## reaction Ru(dmbd)(CO)3* → Ru(CO)3* + dmbd* on Ru/Si-terminated CsCl-type RuSi(110), dmbd: 2,3-dimethylbutadiene
RPBE//rev-vdW-DF2 results
remark: this method puts whole depositions too far uphill
energy change of the surface reaction, each species adsorbed on its own: -0.85 eV

## cubic Mo (space group #229), Sb_Mo at the unstable stacking fault along the 1/2[11$\bar{1}$] slip path on (112)
PBEsol on r²SCAN geometries results
remark: not checked against measurements
segregation energy at the site closest to the fault plane (negative = bound): -0.937 eV

## the aqueous cleavage of the P-O bond of PO(OH)2-OSi(OH)3 (a cluster model of phosphosilicate glass) by HF with H3O⁺, 3 further explicit waters, etchant at 1 mol/L, its parts already together, an alternative to the lowest path found, associative path
ωB97M-V/C-PCM//B3LYP-D4 results
remark: this method missed its lab check
overall free-energy barrier ΔG‡ (25 °C, largest climb from the reactants or any earlier minimum): 104.2 kJ mol⁻¹

## trimethyl(pyrrolidino)silane adsorbed on bare Co(0001), coverage 0.68 per nm², reacted: split into SiC6H14N (on Co) and CH3 (on Co), 1 Si-C bond opened
r²SCAN+rVV10 results
remark: this method missed its lab check; other products may be lower
reactive adsorption energy relative to the gas-phase molecule (negative = exothermic): -1.81 eV

## the reaction Co(C2H5)Cl* → Co(C2H4)Cl* + H* on Al/Co-terminated CoAl(110)
RPBE//rev-vdW-DF2 results
remark: the program warned about an electronic state; the barrier may be too low, as DFT didn't follow the whole path
activation energy (E$_a$) relative to the adsorbed reactant state: 0.82 eV

## gas-phase dissociation BH(OEt) → BH + OEt
ωB97M-V//ωB97X-D3(BJ) results
remark: not checked against measurements; a structure keeps a stray imaginary mode
BDE at 0 K: 4.98 eV

## formation of the Cl⁺ fragment ion from gaseous SiClBr$_2$I⁺ by neutral loss of SiBr$_2$I
ωB97M-V//ωB97X-D3(BJ) results
remark: not checked against measurements
0 K dissociation energy: 7.76 eV

## a free-standing (100) film of 8 cation layers cut from tetragonal (P42/nmc) HfO2, indexed on a 3.6 × 3.6 × 5.2 Å cell, at +3% biaxial strain, bare
r²SCAN+rVV10 results
remark: not checked against measurements
normal stress along the film's 5.31 Å in-plane cell edge for bulk material under identical strain (compression negative): 8.50 GPa
in-plane stress perpendicular to the 5.31 Å cell edge in the bulk crystal at the same strain (tensile positive): 7.07 GPa
magnitude of the in-plane shear stress along the 5.31 Å cell edge in the bulk crystal at the same strain: 0.03 GPa

## trigonal SiO$_2$ (space group #152), low-quartz structure, shear plane (11$\bar{2}$0), shear direction [0001], all other stresses zero
r2SCAN results
remark: this method missed its lab check; the functionals may not fail in the same way; the indices depend on the axes' setting, which may be turned 180° about c from the usual one
τ$_{ideal}$ (true shear stress, first peak): 4.26 GPa
τ$_{ideal}$/G: 0.085

## low-density a-InGaZnO$_4$ (ρ = 4.75 g/cm³), In atom (with a share of the trapped electrons; neighbours O at 2.13, 2.14, 2.18 and 2.19 Å; nearest metal Ga at 2.66 Å; 2.27 Å from the defect) at an O vacancy holding one H (charge -1; as H on metal; the missing O was bonded to 1 In and 2 Ga; nearest metals Ga at 1.6 Å, Ga at 1.8 Å, In at 2.3 Å, Zn at 3.2 Å and Zn at 3.2 Å)
LAK ΔSCF on r²SCAN geometries results
remark: not checked against measurements; a learned potential made the glass; metals trap two of the electrons, and in HSE06 such forms are almost never as stable as charge +1; without the cell's charged background, about 0.2 eV higher per unit of positive charge
indium 3d core-level binding energy minus its mean value in the film without defects: -0.17 eV

## Si$_3$N$_4$/GaN (polar faces), Ga atom (bonded to 3 N at 1.98 to 2.01 Å and 1 Si at 2.52 Å; 0.0 Å from the defect's centre; 0.5 Å into the GaN from the interface at the Ga face (0001) of GaN) at a Ga dangling bond (backed by three N) (charge -1; 0.5 Å into the GaN from the interface at the Ga face (0001) of GaN) in a stack
HSE06 ΔSCF results
remark: atoms' shifts narrowly missed their lab check; one small model of the interface; the defect has rebonded away from its first site
Ga 2p BE shift (reference: mean line position inside defect-free GaN): -0.50 eV

## Ga-Zn-O in the amorphous phase (Ga:Zn at. ratio 5:1), H atom (no metal; nearest O at 2.31 and 2.46 Å) with the most spin in its sphere at an O vacancy holding two H (charge +1; as unbonded H and H on metal; the missing O was bonded to 3 Ga; nearest metals Ga at 1.7 Å, Ga at 2.1 Å, Ga at 2.5 Å, Ga at 3.0 Å and Ga at 3.4 Å)
LAK on r²SCAN geometries results
remark: a learned potential made the glass; this form is never the stable one in HSE06
Fermi contact term of the ¹H hyperfine interaction: 1280 MHz
smallest-magnitude eigenvalue of the ¹H hyperfine matrix: 1275 MHz
intermediate-magnitude principal value of the ¹H hyperfine tensor: 1281 MHz
¹H A-tensor principal value (largest by absolute value): 1284 MHz

## dissociative electron attachment to gas-phase GeCl$_2$Br yielding GeCl$_2$⁻ + Br
ωB97M-V//ωB97X-D3(BJ) results
remark: not checked against measurements
thermodynamic threshold energy at 0 K: -0.16 eV

## wurtzite ZnO with Na on 4.17% of the cation sites and In on 4.17% of the cation sites, stress-free, one quasi-random Zn44Na2In2O48 cell
r²SCAN+rVV10 results
mean Born effective charge of zinc at right angles to the c axis: 2.09 e
mean BEC of Zn along c: 2.13 e
mean Born effective charge of sodium at right angles to the c axis: 1.01 e
mean BEC of Na along c: 1.05 e
mean Born effective charge of indium at right angles to the c axis: 2.90 e
mean BEC of In along c: 3.01 e

## Si-doped InGaZnO$_4$ (R3m, 4% of In sites, 4.9×10²⁰ cm⁻³), periodically doped crystal, Ga and Zn segregated by layer, neutral dopants, cell held at the pristine r2SCAN size and shape, no spin-orbit interaction
r2SCAN results
remark: not checked against measurements
electron–dopant coupling strength (RMS matrix element × cell volume, Δk = 0.50 Å⁻¹, 0.80 eV from the CB edge): 26 eV Å³

## alpha-Al2O3 (space group R-3c), vacancy of Al, charge +1, spin 1, about C1 symmetry, nucleus: Al with 6 O at 1.81 to 2.00 Å, 1.93 Å from the atom with the most spin
HSE06 results
remark: the state is in doubt
quadrupole coupling constant C$_Q$(²⁷Al): 4.34 MHz
η$_{EFG}$: 0.82
local spin population from Voronoi analysis: -0.007 electrons
PAW-sphere s spin population of the atom: -0.002 electrons
site-projected net spin of p character (PAW sphere): -0.004 electrons
d-projected spin magnetization within the atom's PAW sphere: -0.001 electrons

## the gas-phase reaction HfCl2(NMe2)2 → HfCl(NMe2)2 + Cl
a collision-limit estimate on ωB97M-V//PBE0-D3(BJ) results
remark: not checked against measurements
log10 of the upper limit to the high-pressure-limit rate constant (s⁻¹) at 200 °C: -42.0
log10 of the upper limit to the high-pressure-limit rate constant (s⁻¹) at 300 °C: -31.8
log10 of the upper limit to the high-pressure-limit rate constant (s⁻¹) at 400 °C: -24.6

## wurtzite AlN (space group P63mc), Cl on N's site, neutral, Cl relaxed off the site, averaged over directions
r²SCAN + T-matrix and Boltzmann transport results
remark: this method missed its lab check; the change in the bonds probably reaches beyond the atoms calculated
κ$_{lat}$(300 K) at a defect concentration of 1×10¹⁷ cm⁻³: 341 W/mK
lattice thermal conductivity κ$_L$ (300 K, 1e18 defects/cm³): 321 W/mK
phonon contribution to the thermal conductivity at 300 K with 1 × 10¹⁹ defects per cm³: 236 W/mK
lattice thermal conductivity κ$_L$ (300 K, 1e20 defects/cm³): 96.2 W/mK

## Si3Ge (P-4m2) with Sn on 2.08% of the Ge sites (2.5×10²⁰ cm⁻³), ordered alloy, periodic array of neutral dopants, at the undoped r2SCAN lattice, no spin-orbit coupling
r2SCAN results
remark: the same calculation in HSE06 missed its lab check
calculated E$_g$(doped) − E$_g$(undoped), taken between host-like band edges: -0.011 eV

## β-Si3N4(0001) with 6.0 NH2 and 6.0 NH per nm², etch step (*N)Si(OH)3 + HCOOH(g) → *NH + Si(OCHO)(OH)3(g) (HCOOH breaking the last Si-N back bond; once the site has reacted with 2 H2O), 1.50 nm² cell
transition-state theory on ωB97M-V//r²SCAN+rVV10 results
remark: r2SCAN+rVV10 missed its lab check on barriers
log10 of the gas-surface reaction rate per open site in s⁻¹ at 1 Torr and 250 °C, gas phase as the initial state: -8.3
log10 of the gas-surface reaction rate per open site in s⁻¹ at 1 Torr and 600 °C, gas phase as the initial state: -4.9
log10 of the first-order rate constant in s⁻¹ for reaction of the adsorbed reactant at 25 °C: -15.6
log10 of the first-order rate constant in s⁻¹ for reaction of the adsorbed reactant at 250 °C: -3.7
log10 of the first-order rate constant in s⁻¹ for reaction of the adsorbed reactant at 600 °C: 2.6

## a-InGaZnO (In:Ga:Zn = 2:1:1), O atom (bonded to 3 In and 1 Zn; 3.19 Å from the defect) at an O vacancy holding one H (charge -1; as H on metal; the missing O was bonded to 1 Ga and 2 Zn; nearest metals Zn at 1.6 Å, Ga at 1.6 Å, Zn at 2.2 Å, Zn at 2.6 Å and In at 3.3 Å)
HSE06 on r²SCAN geometries results
remark: such values missed their lab check; a learned potential made the glass; the structure isn't a minimum in HSE06; it may ionize in a larger cell; metals trap two of the electrons, and in HSE06 such forms are almost never as stable as charge +1
electric quadrupole coupling constant C_Q of the O-17 nucleus: 5.07 MHz

## third transition state in the aqueous cleavage of the Si-O bond of SiF3-OB(OH)2 (a cluster model of borosilicate glass) by HF2⁻, 3 further explicit waters, etchant at 1 mol/L, associative path; at this point: 2 H transfers
ωB97M-V/SMD//B3LYP-D4 results
Wiberg bond order (WBO) of the silicon–oxygen bond to the leaving group: 0.41
IAO net charge q(Si) of the central atom: 1.99 e
leaving O atom charge (IAO): -0.76 e

## In-Ga-O in the amorphous phase (In:Ga at. ratio 1:1), O atom (bonded to 3 In and 1 Ga at 2.03 to 2.29 Å), pristine structure from quench run 1
LAK on r²SCAN geometries results
remark: such values missed their lab check; a learned potential made the glass
electric quadrupole coupling constant C_Q of the O-17 nucleus: -1.63 MHz

## F_O in amorphous In-Ga-Zn-O (In:Ga:Zn = 10:1:1), O site, d(In–O) = 2.01, 2.12, 2.14 Å in the defect-free cell
DD-PBE0 results
remark: a learned potential made the glass; not checked against measurements; one site in one model
E$_c$ − ε(−/+): -0.54 eV

## calcium- and titanium-codoped wurtzite AlN, with 8.33% and 8.33% of cation sites occupied, respectively, (0001) film, equibiaxial strain +2%, one SQS realization (Al$_{40}$Ca$_4$Ti$_4$N$_{48}$), single polarization domain
LDA results
remark: not checked against measurements
C11: 307 GPa
C12: 125 GPa
C13: 120 GPa
C33: 229 GPa
C44: 108 GPa

## cubic AlRu (space group #221), Al-on-Ru antisite defect
RPBE + dilute-defect thermodynamics results
remark: not checked against measurements
low-temperature effective formation energy at exact stoichiometry: 1.04 eV

## dissociation of adsorbed SiF$_4$ into adsorbed SiF$_3$ and F on Mo/Si-terminated tetragonal MoSi$_2$(110)
harmonic transition-state theory on RPBE//rev-vdW-DF2 results
remark: DFT didn't follow the whole path
log10 k$_b$ (s⁻¹ per site, unit coverages) at 300 °C: 2.0
common logarithm of the reaction probability per molecule striking the surface from the gas at 300 °C: -11.3

## free-standing α-Al$_2$O$_3$(0001) slab (corundum, R$\bar{3}$c) with 7 cation layers, indexed on a 4.8 × 4.8 × 13.0 Å cell, 2×2 cell, bare, doped with 1 Y for Al per 78 Å² cell, dopants in the second cation layer
one-shot HSE06 on r²SCAN+rVV10 orbitals and geometries results
remark: not checked against measurements; the k-mesh can miss a band edge
IP (surface near the dopants): 7.17 eV
far-side ionization potential (IP): 7.36 eV
χ (dopant-side surface): 1.25 eV
electron affinity (E$_{vac}$ − E$_C$), far face: 1.45 eV
calculated E$_g$ (counting any surface states): 5.92 eV

## amorphous Ga$_2$O$_3$ (a-Ga$_2$O$_3$), O atom (bonded to 3 Ga; 3.18 Å from the defect) at interstitial H (charge +1; as a hydroxyl; nearest metals Ga at 2.4 Å, Ga at 2.6 Å, Ga at 2.6 Å, Ga at 3.1 Å and Ga at 3.4 Å)
r2SCAN results
remark: not checked against measurements; a learned potential made the glass; includes a lasting rearrangement of the glass; without the cell's charged background, about 0.2 eV higher per unit of positive charge; with the core hole its sign may differ
O 1s binding energy shift in the initial-state approximation, relative to the O mean in the pristine film: 0.11 eV
ΔE$_B$(O 1s, initial state) with respect to the same site in the defect-free cell: 0.06 eV

## Ga-Zn-O in the amorphous phase (Ga:Zn at. ratio 2:1), O atom (bonded to 2 Ga and 1 Zn at 1.85 to 1.98 Å), pristine structure from quench run 1
r2SCAN results
remark: such values missed their lab check; a learned potential made the glass
electric quadrupole coupling constant C_Q of the O-17 nucleus: 4.19 MHz
quadrupolar asymmetry: 0.72

## hexagonal InPd$_2$La (space group #194)
r2SCAN results
lattice parameter a: 4.662 Å
unit cell dimension c: 9.395 Å
observed: a = 4.644, c = 9.354 Å (293 K, diffraction)

## hydroxylated m-ZrO$_2$($\bar{1}$11) with 4.5 bridging OH/nm², reaction HfCl4 → HfCl3* + Cl*, surface cell area 1.33 nm², p = 10 Pa
transition-state theory on rev-vdW-DF2//r²SCAN+rVV10 results
remark: this method missed its lab check on sticking probabilities; an unconfirmed saddle; includes a rearrangement of the surface; the product can fall back, so it assumes a further step that takes 1 s; the product is barely a minimum; the saddle may be that of another motion; with estimated vibrations
log10(r$_{net}$ / s⁻¹) per site at 150 °C, competing reactions neglected: -15.2
log10(r$_{net}$ / s⁻¹) per site at 250 °C, competing reactions neglected: -12.3
log10(r$_{net}$ / s⁻¹) per site at 350 °C, competing reactions neglected: -10.3
log10(r$_{net}$ / s⁻¹) per site at 450 °C, competing reactions neglected: -8.8